DFT results

| crystal | space group | case | theory | remark | result | experimental value |
|---|---|---|---|---|---|---|
| Au1 Hf2 | I4/mmm, No. 139 | - | PET-OMat-S (machine-learned potential) | - | volume 20.6 Å³ per atom | volume = 20.19 Å³/atom (diffraction) |
| Mo3 Ti1 | R-3m, No. 166 | - | EAM (force field) | without LO-TO splitting | highest phonon wavenumber at q = 0 (without LO–TO splitting) 311 cm⁻¹ | - |
| Cu2 Nb1 O6 Ta1 | R-3, No. 148 | - | PBEsol | - | conduction-band effective mass 0.55 m_0 | - |
| TaWN2 | P-6m2 | - | SCAN | doubtful: it includes the strain energy of another functional's geometry | E_f -0.66 eV/atom | - |
| wurtzite BeS | - | - | PBE | - | unit-cell parameter a 3.439 Å; lattice parameter c 5.667 Å; D_calc 2.350 g cm⁻³; mean distance to the closest neighbouring atom 2.110 Å; smallest first-neighbour distance of sulfur 2.110 Å; maximum first-shell S–neighbour separation r_max 2.120 Å | BeS (cubic, F-43m): density = 2.36 g/cm³ (298 K) |
| Al1 Ga1 In4 N6 | Cm, No. 8 | - | LDA | - | harmonic mean of the directional hole effective masses 0.269 m_0 | - |
| Cl5 K4 Na1 | R-3m, No. 166 | ε_biax = +2.4% in the (0001) plane, all other strains zero | PBE | - | mean distance to the closest neighbouring atom 3.155 Å; smallest first-neighbour distance of potassium 3.211 Å; maximum first-shell K–neighbour separation r_max 3.213 Å | - |
| rutile VO2 | - | relaxed from P21/c | SevenNet-l3i5 (machine-learned potential) | doubtful: it relaxed to a cell whose proportions differ from the given one's by over 8% | total energy with respect to the I4/mmm structure -47.87 meV per atom | - |